Computed values

Crystal & Symmetry & Case & Functional & Remark & Formation energy [eV/atom] & expt. \\
\hline
Co$_2$RuSi$_6$ & P$\bar{3}$m1, trigonal & - & DFT-r2SCAN & - & -0.36 & - \\
TaP & P$\bar{6}$m2, hexagonal & - & rSCAN & - & -1.05 & - \\
WTaSi$_4$ & Cmmm, orthorhombic & - & r2SCAN+rVV10 & doubtful: it includes the strain energy of another functional's geometry & -0.36 & - \\
AlGa$_2$Sc$_2$N$_5$ & R3m, rhombohedral & - & DFT-PBEsol & - & -1.13 & - \\
Pt$_9$Fe & P$\bar{6}$m2, hexagonal & - & DFT-PBE & - & -0.01 & - \\
ordered GaP$_{0.5}$As$_{0.5}$ & Pm, monoclinic & - & PET-OMat-S (machine-learned potential) & - & -0.37 & - \\
TaHf$_2$Sr$_3$O$_9$ & P4/mmm, tetragonal & - & DFT-r2SCAN & - & -3.52 & - \\
NbVO$_2$Se$_2$ & Cmmm, orthorhombic & - & DFT-PBE & doubtful: it includes the strain energy of another functional's geometry & -1.45 & - \\
ScCuO$_2$ & P4/mmm, tetragonal & - & DFT-PBE & - & -1.78 & - \\
NbTa$_5$N$_6$ & P$\bar{6}$2m, hexagonal & - & DFT-r2SCAN & - & -1.37 & - \\
In$_2$PBr & P$\bar{6}$m2, hexagonal & - & rev-vdW-DF2 & - & -0.22 & - \\
In$_2$Ga$_2$P$_3$Bi & Cm, monoclinic & - & PET-OMat-S (machine-learned potential) & - & -0.16 & - \\
NiN$_6$H$_{12}$O$_4$ & C2/m, monoclinic & - & rev-vdW-DF2 & - & -0.42 & - \\
WSnNa$_2$O$_6$ & R$\bar{3}$, rhombohedral & - & DFT-r2SCAN & - & -2.17 & - \\
Ni$_2$RuFe$_2$ & R$\bar{3}$m, rhombohedral & - & DFT-PBEsol & - & 0.10 & - \\
In2B2P3Sb & Amm2 & - & PET-OMat-S (machine-learned potential) & doubtful: it relaxed to a cell whose proportions differ from the given one's by over 8% & 0.15 & - \\
ZnGeN$_2$ & R3m, rhombohedral & - & PET-OMAD-S (machine-learned potential) & - & -0.16 & - \\
BP & P$\bar{6}$m2, hexagonal & - & DFT-PBEsol & - & 0.79 & BP (F-43m): formation enthalpy -115.5 kJ/mol (298 K, fluorine combustion calorimetry) \\
AlBiO4 & P3121 & - & DFT-PBE & doubtful: it includes the strain energy of another functional's geometry & -1.41 & - \\
3C-SiC & F$\bar{4}$3m, cubic & - & DFT-r2SCAN & doubtful: it includes the strain energy of another functional's geometry & -0.36 & formation enthalpy -73.1 kJ/mol (give or take 0.033, at 298 K) \\
ReMo$_2$S$_6$ & - & nanosheet & BLYP & - & -0.72 & - \\
Ge$_3$S$_2$Se & Immm, orthorhombic & - & PET-OMat-S (machine-learned potential) & - & -0.20 & - \\
Cu2 I6 Li1 Sb1 & P4/m & - & DFT-PBE & - & -0.10 & - \\
stannite HgCu$_2$SiTe$_4$ & - & - & DFT-PBE & doubtful: it includes the strain energy of another functional's geometry & -0.12 & - \\
MnInSr$_2$O$_5$F & Pmmm, orthorhombic & - & DFT-PBE & not the ground state; doubtful: it includes the strain energy of another functional's geometry & -2.23 & - \\
ThCN & C2/m, monoclinic & - & DFT (LDA) & doubtful: it includes the strain energy of another functional's geometry & -1.05 & - \\
Ga$_3$P$_2$As & P3m1, trigonal & - & PBEsol+D3(BJ) & - & -0.31 & - \\
Zr3C2 & P63/mmc & - & DFT-r2SCAN & - & -0.88 & - \\
PbSrF$_4$ & P4/nmm, tetragonal & - & AM05 & doubtful: it includes the strain energy of another functional's geometry & -2.95 & - \\
Ti3Al & P63/mmc & - & DFT (LDA) & - & -0.30 & formation enthalpy -101.2 kJ/mol (from fcc Al and alpha-Ti) \\
Ta4O5S5 & P-1 & - & MACE-MPA-0 (machine-learned potential) & doubtful: it relaxed to a cell whose proportions differ from the given one's by over 8% & -1.66 & - \\
AuAgZn2 & Fm-3m & - & DFT-r2SCAN & doubtful: it includes the strain energy of another functional's geometry & -0.15 & - \\